How well do first-principles methods describe Chevrel-phase Mo6SnS8?

Lattice constant a: calculated: GGA-PBEsol 9.059 Å; GGA-PBE 9.262 Å | expt.: 9.206 Å (diffraction); 9.181 Å (diffraction); 9.164 Å (diffraction); 9.174 Å (powder, diffraction)
Superconducting temperature: calculated: anisotropic Eliashberg theory in PBEsol 9.6 K | expt.: 12 K (Chevrel phase, rhombohedral, approximate value)
Bulk modulus: calculated: r2SCAN+rVV10 70 GPa; GGA-PBEsol 88 GPa | expt.: 84 GPa (high-pressure synchrotron powder diffraction)